Simulation summary

cubic Sr2PbSnO6 in Fm-3m
functional: DFT (r2SCAN)
volume: 14.3 Å³ per atom

Lu3Sc2N5 in R-3m
functional: DFT-PBEsol
volume: 12.3 Å³ per atom

Pb6Se5Te in P-6m2
functional: PET-OMat-S (machine-learned potential)
volume: 38.1 Å³ per atom

MgZn2O3 in P-3m1
functional: PBE+D4
volume: 9.7 Å³ per atom

BN in P63/mmc, -0.5% biaxial strain in the (0001) plane
functional: DFT (LDA)
volume: 8.6 Å³ per atom
measured: unstrained BN (P63/mmc): volume = 9.04 Å³/atom (diffraction)

orthorhombic InCuOTe in Pmm2, at 1 gigapascals
functional: DFT-PBEsol
volume: 20.1 Å³ per atom

NaCl-type NaBr, biaxially strained by -1.2% in the (001) plane
functional: CHGNet 0.3.0 (machine-learned potential)
volume: 27.4 Å³ per atom
measured: unstrained NaBr (Fm-3m): volume = 26.65 Å³/atom (305 K, diffraction)

monoclinic ordered In0.2Al0.8P0.5Sb0.5 in Cm, under uniaxial strain of +3% in the [010] direction
functional: DFT-PBE
volume: 26.5 Å³ per atom

monoclinic HfVO4 in Pc
functional: DFT-PBE
volume: 10.8 Å³ per atom

tetragonal W2AuAl5 in P4/mmm, biaxially strained by +0.5% in the (001) plane
functional: DFT-PBE
volume: 15.8 Å³ per atom

orthorhombic Ge2N2O in Cmc21
functional: DFT-PBEsol
volume: 13.8 Å³ per atom
measured: volume = 13.68 Å³/atom (diffraction)

monoclinic NaScZn4As4 in P2/m
functional: DFT-PBEsol
volume: 19.1 Å³ per atom

3R-MoSSe, biaxially strained by -2% in the (0001) plane
functional: PBE+D3(BJ)
volume: 17.8 Å³ per atom

bcc Ti, at 1.5 gigapascals
functional: GFN1-xTB (tight binding)
volume: 17.6 Å³ per atom
measured: Ti (Im-3m) at ambient pressure: volume = 17.68 Å³/atom (298 K, diffraction)

Cu in Fm-3m
functional: DFT-PBEsol
volume: 11.4 Å³ per atom
measured: volume = 11.79 Å³/atom (293 K, diffraction)

zincblende InP, biaxially strained by -1.5% in the (001) plane
functional: SevenNet-0 (machine-learned potential)
volume: 26.0 Å³ per atom
measured: unstrained InP (F-43m): volume = 25.03 Å³/atom (diffraction)

trigonal HfSnSSe3 in P3m1
functional: DFT (LDA)
volume: 23.2 Å³ per atom

BaSr2Ti3O9 in P-3m1
functional: DFT (r2SCAN)
volume: 12.3 Å³ per atom

tetragonal V2Se5 in I4/mmm, at 3 gigapascals
functional: DFT-PBEsol
volume: 31.5 Å³ per atom

rocksalt ScS in Fm-3m
functional: DFT (LDA)
volume: 16.7 Å³ per atom
measured: volume = 17.23 Å³/atom (diffraction)

SrCaAsI in Pmm2
functional: DFT-PBEsol
volume: 43.2 Å³ per atom

PdIrSi in P-62m
functional: DFT-PBEsol
volume: 14.0 Å³ per atom

rhombohedral BiFeO3 in R3c, biaxially strained by +2.25% in the (0001) plane
functional: DFT (r2SCAN)
volume: 12.8 Å³ per atom
measured: unstrained BiFeO3 (R3c): volume = 12.46 Å³/atom (298 K, diffraction)

trigonal TaSiCSn in P3m1
functional: PET-MAD-S 1.6 (machine-learned potential)
volume: 16.8 Å³ per atom

trigonal BiAsS2 in P3m1
functional: vdW-DF-cx
volume: 24.0 Å³ per atom

monoclinic ZrSe2 in P21/c
functional: DFT (LDA)
volume: 22.2 Å³ per atom

rhombohedral MgCu4O5 in R3m
functional: MACE-MPA-0 (machine-learned potential)
volume: 11.8 Å³ per atom

tetragonal Fe2Co2N in P4/mmm, biaxially strained by +1.6% in the (001) plane
functional: MACE-MPA-0 (machine-learned potential)
volume: 10.7 Å³ per atom

K3MoF6 in Fm-3m
functional: DFT-PBE
volume: 19.0 Å³ per atom

rhombohedral ordered Sc0.5Ga0.5N in R-3m
functional: PET-OMAD-S+D3(BJ) (machine-learned potential)
volume: 10.1 Å³ per atom

tetragonal ordered InP0.5As0.5 in P-4m2, biaxially strained by +1.5% in the (001) plane
functional: PET-OMat-S (machine-learned potential)
volume: 28.4 Å³ per atom

trigonal AuAlSn2 in P-3m1
functional: WC
volume: 23.1 Å³ per atom